Calculations on Ba2O6TiZr (Pmm2) with r²SCAN+rVV10 yield a computed band gap of 2.72 eV. In the lab, Ba2O6TiZr (alloy, Pm-3m) shows a band gap of 3.3 eV (diffuse reflectance). With HSE06 hybrid DFT, we obtain for Sb2Se2SnTe2 (R3m) (remark: doubtful: the gap is so narrow that the bands may be crossed or inverted) a computed band gap of 0.12 eV. Calculations on InGaN2 (Pmn21) with DFT (PBE) yield a computed band gap of 0.31 eV. Measurements on In0.5Ga0.5N (alloy, wurtzite, P63mc) find a band gap of 1.75 eV (film, 295 K, optical absorption). Calculations on Zn4S3Te (Amm2) with optB88-vdW yield a computed band gap of 0.64 eV. Calculations on Pb3Cd2Se5 (C2/m) with r2SCAN meta-GGA yield a computed band gap of 0.75 eV. With r2SCAN meta-GGA, we obtain for Ge2S5Sb2 (Cm) a computed band gap of 0.25 eV. Calculations on the (010) surface of YTlBr4 (Cmmm) (20.9 Å film) with HSE06@PBE yield a computed band gap of 4.06 eV. With PBE+D3(BJ), we obtain for a 2D sheet of NbSe2 (R-3m) (1 layer thick) a computed band gap of 0.00 eV. Experiment gives bulk NbSe2 (trigonal prismatic polymorph) a band gap of 0 eV (a metal, no gap). Calculations on Cd4MgSSe5Zn (Pm) with DFT-LDA yield a computed band gap of 0.80 eV. Calculations on a sheet of Ga2TeSe (P-3m1) (1 layer) with PBE+D4 yield a computed band gap of 1.24 eV. Experimentally, GaTe0.5Se0.5 (alloy, monoclinic, C2/m) has a band gap of 1.8 eV (nanostructure, photoluminescence). Calculations on Ga3O6Sc (R-3) with HSEsol yield a computed band gap of 5.15 eV. With DFT-LDA, we obtain for EuO (Fm-3m) a computed band gap of 0.00 eV. In the lab, it shows an optical gap of 1.11 eV (rock-salt, 300 K).